DFT results

Calculations on Pd3Cu in I4/mmm with PET-MAD-S 1.6 (machine-learned potential) yield a cell volume per atom of 14 Å³ per atom.

With r²SCANh, we obtain for monoclinic HgWO₄ (mercuric tungstate) in #15 a calculated band gap Eg of 3.5 eV.

Calculations on orthorhombic Pd₂B in #58 (-1% uniaxial strain along [001]) with PET-OMat-S (machine-learned potential) yield a cell volume per atom of 13 Å³ per atom. In experiments on unstrained Pd2B (Pnnm), the volume is 12.47 Å³/atom (diffraction).

Calculations on Ni4Mg2In5Sn in P-42m with PBEsol+DMFT yield a calculated band gap Eg of 0.0 eV.

With r2SCAN, we obtain for tetragonal W₄C₃ in #139 a cell volume per atom of 11 Å³ per atom.

Calculations on CaHfZrIr2 in I-4m2 with HSE12s yield a calculated band gap Eg of 0.0 eV.

Calculations on rhombohedral Cd₃BeS₃Te in #160 with TASK yield an electron band mass of 0.25 m_0.

Calculations on orthorhombic Sc₄ZnCd₃Sn₄ in #44 with rev-vdW-DF2 (remark: doubtful: it includes the strain energy of another functional's geometry) yield a ΔH_mix relative to ScZnSn (P63/mmc) and ScCdSn (P63/mmc) of 6.357 meV/atom.